DFT results

When Bi-site W in K$_2$BiNbO$_6$ (space group Fm$\bar{3}$m, No. 225) (site fraction 1/4) is calculated with mBJ, the theoretical largest E$_g$ near the Fermi energy is 0.990 eV and the theoretical energy gap between occupied and unoccupied states is 0.000 eV.
We ran PBE on 4H hexagonal Ag(0001) (film thickness 7.2 Å) and found that its mean density of states in a window of roughly ±0.2 eV centred on E$_F$ is 0.305 states/eV per atom.
We ran PBEsol on TiW(010) (space group Cmmm, No. 65) (film thickness 11.3 Å) and found that its surface energy is 2.65 J/m2.
We ran MS2 on TaSi$_3$C$_4$ (space group P3m1, No. 156) (remark: doubtful) and found that its mean density of states in a window of roughly ±0.4 eV centred on E$_F$ is 0.219 states/eV per atom.
We ran PBE on half-Heusler TiCoSb and found that its birefringence Δn (n$_e$ − n$_o$) is 0.000.
When NbN(110) (space group I4$_1$md, No. 109) (film thickness 5.1 Å) is calculated with PBE, the CBM depth below vacuum is 2.85 eV.
We ran PBE+D3 on ordered MgIn$_{0.5}$Ga$_{1.5}$O$_4$ (space group R$\bar{3}$m, No. 166) and found that its formation enthalpy is -2.14 eV/atom.
When ordered GeS$_{0.5}$Te$_{0.5}$(010) (space group Cm, No. 8) (film thickness 9.9 Å) is calculated with PBEsol, the CBM depth below vacuum is 4.17 eV.
When TaW (space group P2/m, No. 10) is calculated with r²SCAN, the mean density of states in a window of roughly ±0.4 eV centred on E$_F$ is 0.731 states/eV per atom.
When VCoSi (space group Pnma, No. 62) is calculated with PBE, the average volume per atom is 12.0 Å3/atom. When it is measured, the volume is 12.23 Å³/atom (293 K, diffraction).
We ran PBE on the (110) surface of Ni3Zn2Ga (space group P4/mmm) (5.9 Å film) and found that its theoretical energy band gap is 0.00 eV.
When the (110) surface of AgTaS3 (space group Cmcm) (6.6 Å film) is calculated with rev-vdW-DF2, the E$_{vac}$ − E$_{VBM}$ is 5.54 eV.
When Ti$_4$C$_3$N(11$\bar{2}$0) (space group R$\bar{3}$m, No. 166) (film thickness 6.0 Å) is calculated with r²SCAN (remark: doubtful: it includes the strain energy of another functional's geometry), the surface energy is 3.64 J/m2.
We ran HSE06@PBE on MgZn$_2$O$_3$ (space group Immm, No. 71) and found that its theoretical energy band gap is 3.57 eV. Measurements on MgZn2O3 (alloy, P63mc) find a band gap of 3.99 eV (film, optical transmission).
When ordered Hf$_{0.5}$Zr$_{0.5}$Si(100) (space group P2$_1$/m, No. 11) (film thickness 5.3 Å) is calculated with r²SCAN, the mean density of states in a window of roughly ±0.2 eV centred on E$_F$ is 0.557 states/eV per atom.
We ran PET-OMat-S (machine-learned potential) on Nb$_2$VCN$_2$ (space group I4/mmm, No. 139) and found that its formation enthalpy is -0.80 eV/atom.
We ran PBE on Ti$_3$Mo$_3$Al$_2$C$_4$ (space group P3m1, No. 156) and found that its formation enthalpy is -0.47 eV/atom.
We ran LAK on a neutral P-on-Al antisite in ordered In$_{0.5}$Al$_{0.5}$P$_{0.5}$Sb$_{0.5}$ (space group P3m1, No. 156) (36 atoms per supercell, pure elements as reference) (remark: doubtful: it includes the strain energy of another functional's geometry) and found that its formation energy E$_f$ is 2.44 eV.
When C-site Cl in HfTaC$_2$ (space group R$\bar{3}$m, No. 166) (25% Cl substitution) is calculated with PBE, the mean density of states in a window of roughly ±0.4 eV centred on E$_F$ is 0.449 states/eV per atom.
When MgCdZnCuO$_4$ (space group Pm, No. 6) is calculated with SevenNet-l3i5 (machine-learned potential), the average volume per atom is 13.3 Å3/atom.
When a neutral missing Pb atom (site 2 of 2) in ordered PbHf$_{0.5}$Zr$_{0.5}$O$_3$ (space group R3m, No. 160) (30-atom simulation cell) is calculated with PBE (remark: doubtful: the moment doesn't fit the electron count, so bands are partly filled on this k-mesh), the total spin magnetic moment of the cell is 1.854 μB and the maximum spin magnetic moment on a single atom is 0.237 μB.
We ran PBE+D3(BJ) on a sheet of CdCl2 (space group R-3m) (2 layers) and found that its E$_{vac}$ − E$_{VBM}$ is 7.98 eV.
When AlGa$_2$N$_3$ (space group Cmc2$_1$, No. 36) is calculated with LDA, the theoretical energy band gap is 2.82 eV. Measurements on AlGa2N3 (alloy, P63mc) find a band gap of 4.09 eV (film, photoluminescence peak).
When a neutral Pb-on-Se antisite in ordered PbS$_{0.5}$Se$_{0.5}$ (space group R$\bar{3}$m, No. 166) (28 atoms per supercell, pure elements as reference) is calculated with SCAN (remark: doubtful: it includes the strain energy of another functional's geometry), the formation energy E$_f$ is 3.04 eV.
When the (100) surface of Ga2AlP3 (space group Imm2) (3.9 Å film) is calculated with HSE06@PBE, the theoretical direct band gap is 2.956 eV.
When a sheet of Ge2SSe (space group P21/m) (4 layers) is calculated with LDA, the E$_{vac}$ − E$_{VBM}$ is 4.94 eV. As measured, Ge2SSe (alloy, Pnma) has an ionisation energy of 5.6 eV (XPS).
We ran PBE on a (0001) film of AgCu3O2 (about 12 Å thick (on the ordered crystal's own axes)) and found that its CBM depth below vacuum is 4.51 eV.
When Th$_4$O$_4$SeS$_3$ (space group I4mm, No. 107) is calculated with SevenNet-0 (machine-learned potential), the isotropic shear modulus μ (Hill approximation) is 50.75 GPa, the Young's modulus (Voigt–Reuss–Hill average) is 133.5 GPa, the maximum phonon frequency at Γ (simulation cell) is 499.5 1/cm, the ΔH$_{mix}$ relative to ThOSe (P4/nmm) and ThOS (P4/nmm) is 3.098 meV atom⁻¹, the isotropic Poisson ratio (VRH) is 0.315 and the aggregate compressional wave velocity V$_P$ is 4.623 km s⁻¹.
When In2AlSb2As (space group Imm2) is calculated with MACE-MPA-0 (machine-learned potential), the average volume per atom is 31.5 Å3/atom.
When ordered In$_{0.5}$Al$_{0.25}$Ga$_{0.25}$P (space group Cm, No. 8) is calculated with GW (G0W0 from PBEsol), the theoretical energy band gap is 1.77 eV. Experimentally, In0.5Al0.25Ga0.25P (alloy, F-43m) has a band gap of 2.25 eV (disordered alloy, at direct-indirect crossover composition).
When ordered Mg$_{0.25}$Zn$_{0.75}$O(010) (space group Amm2, No. 38) (film thickness 11.9 Å) is calculated with HSE06@PBE (remark: doubtful: the step to a band edge, which was taken from another method's bands, may not hold here), the work function Φ is 6.24 eV.
When IrSbTe(100) (space group Pca2$_1$, No. 29) (film thickness 9.6 Å) is calculated with PBEsol (remark: doubtful: the gap is so narrow that the bands may be crossed or inverted), the theoretical energy band gap is 0.06 eV.